Simulation summary

MgZnGe₂Sb₄ (space group I-4) by PBEsol -> volume per atom 29.7 Å^3/atom
Ta₂O₅ (space group Cmmm) by HSE06@PBE -> theoretical lowest direct bandgap 4.597 eV; vs measured: Ta2O5 (Amm2): band gap = 4.0 eV (powder, diffuse reflectance)
ordered PbS₀.₂Se₀.₈ (space group I4/mmm), -1.5% biaxial strain in the (110) plane by PBEsol -> volume per atom 27.1 Å^3/atom
SnMoS2Se2 (space group P3m1), -0.8% biaxial strain in the (0001) plane by PBE+D3(BJ) (remark: doubtful: the k-mesh, or the interpolation on it, may be too coarse) -> c-axis length 12.29 Å, volumetric mass density 5.874 g/cm^3, mean nearest-neighbour distance 2.548 Å, smallest first-neighbour distance of tin 2.559 Å, longest Sn bond length in the first coordination shell 2.698 Å, relative change in the (0001) interplanar spacing 0.691 %
Sn2GeSiO8 (space group C2), -3% uniaxial strain along [100] by MACE-MPA-0 (machine-learned potential) -> strain-induced change in total energy 1.149 meV/atom, axial stress under uniaxial loading (tensile positive) -0.635 GPa
MoSe₂, freestanding sheet by PBEsol (remark: without LO-TO splitting) -> highest-frequency Γ mode without LO–TO splitting 356 1/cm
Sc₆InN₇ (space group R-3m), +4.5% biaxial strain in the (0001) plane, other dimensions held by PET-MAD-S 1.6 (machine-learned potential) -> strain-induced change in total energy 64.92 meV/atom, half-trace of the in-plane stress tensor (compression negative) 18.24 GPa
β-K2CO3 (space group C2/c), +1.5% uniaxial strain along [010] by r2SCAN -> strain-induced change in total energy 0.552 meV/atom, axial stress under uniaxial loading (tensile positive) 0.853 GPa
W2MoS9 (space group Cmmm) by PET-OMAD-S (machine-learned potential) -> shear modulus (VRH average) 35.12 GPa, VRH Young's modulus 90.93 GPa
ordered Zr₀.₅Ti₀.₅Si₂ (space group C2/m), -0.8% biaxial strain in the (100) plane by PBEsol -> cell parameter a 14.06 Å, length of lattice vector b 3.576 Å, c-axis length 7.158 Å, volumetric mass density 4.641 g/cm^3, mean nearest-neighbour distance 2.496 Å, smallest first-neighbour distance of silicon 2.343 Å
MoTe₄Br (space group P-1), at 1 GPa by PBE+D3(BJ) -> orientationally averaged effective hole mass (harmonic average) 0.507 mₑ
FeNiB (space group Ima2) by PBEsol -> longest Fe bond length in the first coordination shell 2.684 Å
GdGaAl₂O₆ (space group Cm) by HSE06+D3(BJ) -> magnetic moment per atom 0.70 Bohr magnetons per atom
Ga₃Al₂P₄As (space group Cm), +3% uniaxial strain along [001], other dimensions held by GFN1-xTB (tight binding) -> strain-induced change in total energy 7.750 meV/atom, axial stress under uniaxial loading (tensile positive) 3.626 GPa
TaHf₂NbGe₄ (space group Pmmm) by r2SCAN -> volume per atom 17.7 Å^3/atom
Rb2InFeO4 (space group P21/m) by PBE+U -> cell parameter a 6.015 Å, length of lattice vector b 5.986 Å, c-axis length 8.307 Å, conventional-cell β 91.80 deg
HfZr2TiO8 (space group C222), -1.6% uniaxial strain along [001] by r2SCAN -> strain-induced change in total energy 1.429 meV/atom, axial stress under uniaxial loading (tensile positive) -2.087 GPa
rocksalt ScN (space group Fm-3m), +2.25% shear strain between [001] and [110] by PBEsol (remark: without LO-TO splitting) -> highest-frequency Γ mode without LO–TO splitting 310 1/cm; vs measured: ScN (Fm-3m): highest zone-centre phonon = 340.7 cm⁻¹ (film, spectroscopic ellipsometry)
Fe₈Co₇Ni (space group P4/mmm) by PBE -> cell parameter a 2.847 Å, c-axis length 22.65 Å, volumetric mass density 8.307 g/cm^3, mean nearest-neighbour distance 2.458 Å
ordered Zr₀.₂₅Ti₀.₇₅O₂ (space group P2/m), +3% biaxial strain in the (100) plane by PET-OMAD-S (machine-learned potential) -> strain-induced change in total energy 17.76 meV/atom, half-trace of the in-plane stress tensor (compression negative) 8.844 GPa
Cd2ZnS3 (space group Imm2), at 6 GPa by Stillinger-Weber (force field) -> volume per atom 21.4 Å^3/atom
ordered Ta₀.₅Nb₀.₅C (space group P4/mmm) by PET-OMat-S (machine-learned potential) -> volume per atom 11.3 Å^3/atom
Ta₂MoTiSi₄ (space group Pmm2) by PET-OMAD-S (machine-learned potential) -> heat of formation -0.40 eV/atom
HgZnTe2 (space group P-4m2) by LDA -> heat of formation -0.27 eV/atom
GaAlAsSb (space group R3m), +1% biaxial strain in the (0001) plane by PBE -> relative change in the (0001) interplanar spacing -0.476 %
Mg₆SeSTe₄ (space group C222) by PET-MAD-S 1.6+D3(BJ) (machine-learned potential) -> shear modulus (VRH average) 15.22 GPa, VRH Young's modulus 40.69 GPa, ν_H 0.336, longitudinal acoustic velocity (polycrystalline average) 4.162 km/s, polycrystalline transverse sound velocity 2.067 km/s, θ_D from elastic constants 222.8 K
KNaAl₂Te₄ (space group I422) by vdW-DF-cx -> heat of formation -0.78 eV/atom
WMo₃Se₂Te₆ (space group P3m1) by HSE06@PBE -> theoretical lowest direct bandgap 0.898 eV
Cs₂InBiBrCl₅ (space group I4mm) by PBE0@PBE -> theoretical lowest direct bandgap 2.559 eV
10H-ZnS by HSE06@PBE -> theoretical E_gap 3.42 eV; vs measured: ZnS (β, F-43m): band gap = 3.6 eV (0 K)
corundum-type In₂O₃ by SevenNet-l3i5 (machine-learned potential) -> volume per atom 13.3 Å^3/atom; vs measured: volume = 12.61 Å³/atom (diffraction)
Fe2Pt3Co3 (space group P4mm) by SevenNet-l3i5 (machine-learned potential) (remark: without LO-TO splitting) -> highest-frequency Γ mode without LO–TO splitting 256 1/cm